[PBEsol] OsV5Si2 in P-4m2: lowest optical phonon frequency at Γ (imaginary shown as negative) = 173.6 1/cm
[r²SCAN+D3(BJ)] NaC9H7O7 in P-1, -1% uniaxial strain along [001]: mean atomic volume = 9.6 Å³/atom; vs expt.: unstrained NaC9H7O7 (P-1): volume = 10.08 Å³/atom (296 K, diffraction)
[HSE06] Bi3Ca4SbO14 in C2/m: calculated electronic band gap = 1.84 eV
[PBEsol] CuMn2Ge in P4/mmm, spins up-down-up-down: average nearest-neighbour interatomic distance = 2.571 angstrom
[PET-OMat-S (machine-learned potential)] CoTaNbSb3 in I212121: heat of formation = -0.05 eV per atom
[vdW-DF3-opt2] ordered Sn0.5Si2.5N4 in I-4: electron band mass = 0.39 m₀
[PBEsol] Pt3Fe in I4/mmm, -1.5% biaxial strain in the (001) plane: magnetic moment = 0.93 μB per atom; vs expt.: unstrained Pt3Fe (disordered fcc, Fm-3m): saturation moment per atom = 1 μB (disordered by cold working, low temperature)
[MACE-MPA-0 (machine-learned potential)] Ba2Tl2O5 in Ima2: mean atomic volume = 19.0 Å³/atom; vs expt.: Ba2Tl2O5 (Pnma): volume = 18.17 Å³/atom (diffraction)
[HSE06] Ni5Co5Fe2 in C2/m, +0.5% biaxial strain in the (010) plane: electronic DOS in a window of about ±0.4 eV centered on the Fermi energy = 0.283 states/eV per atom, spin polarization P close to the Fermi level = -27.11 %, maximum atom-resolved spin moment = 3.335 μ_B
[HSE06] ordered Cd0.5Zn0.5Te in Pmn2_1: total energy with respect to the I-42d-ordered phase = 4.095 meV/atom
[r2SCAN] In2Bi in Fm-3m (remark: doubtful: differences from other cells or methods may come from unequal k-meshes, smearings or other settings): lowest optical phonon frequency at Γ (imaginary shown as negative) = 72.96 1/cm
[DD-RSH-CAM] C8H12S4 in P-1, at 1 GPa: calculated electronic band gap = 4.08 eV
[evGW0@r²SCAN] GaBAs2 in P-4m2: calculated electronic band gap = 1.27 eV
[HSE06] Ga2Nb3 in P4/mbm: heat of formation = -0.48 eV per atom
[r2SCAN] ordered In0.125Al0.875As in Pmm2: calculated electronic band gap = 1.68 eV
[r2SCAN] Cu2InGaS4 in I-42m: heat of formation = -0.68 eV per atom
[CHGNet 0.3.0 (machine-learned potential)] MnSeO4 in Cmcm: mean atomic volume = 13.9 Å³/atom; vs expt.: MnSeO4 (Pnma): volume = 13.39 Å³/atom (diffraction)
[r2SCAN] Fe6CSi2 in P-62m, spins ferromagnetic: mean atomic volume = 10.5 Å³/atom
[HSE06] Co2AgTi in P4/mmm (remark: doubtful: it includes the strain energy of another functional's geometry): heat of formation = 0.02 eV per atom
[PBEsol] IrCo4 in C2/m, -0.8% uniaxial strain along [100]: longest Co–neighbour distance in the first coordination sphere = 2.585 angstrom, ⟨ε⊥⟩ = 0.172 %
[PBEsol] FeRuSrO6 in P-31m (remark: not the ground state): heat of formation = -1.57 eV per atom
[HSE06] Au3Ga3S3Te2Se in Cm: calculated electronic band gap = 0.00 eV
[HSE06] HgPb2S2Cl2 in C2/m, +2% biaxial strain in the (001) plane: unit cell dimension a = 14.53 angstrom, unit-cell edge length b = 4.361 angstrom, cell parameter along the c axis = 9.225 angstrom, ρ = 5.354 g cm⁻³, average nearest-neighbour interatomic distance = 2.628 angstrom, shortest Cl nearest-neighbour distance = 2.950 angstrom
[HSE06] NaGeBiTe3 in P3m1, -1% uniaxial strain along [0001]: calculated electronic band gap = 1.32 eV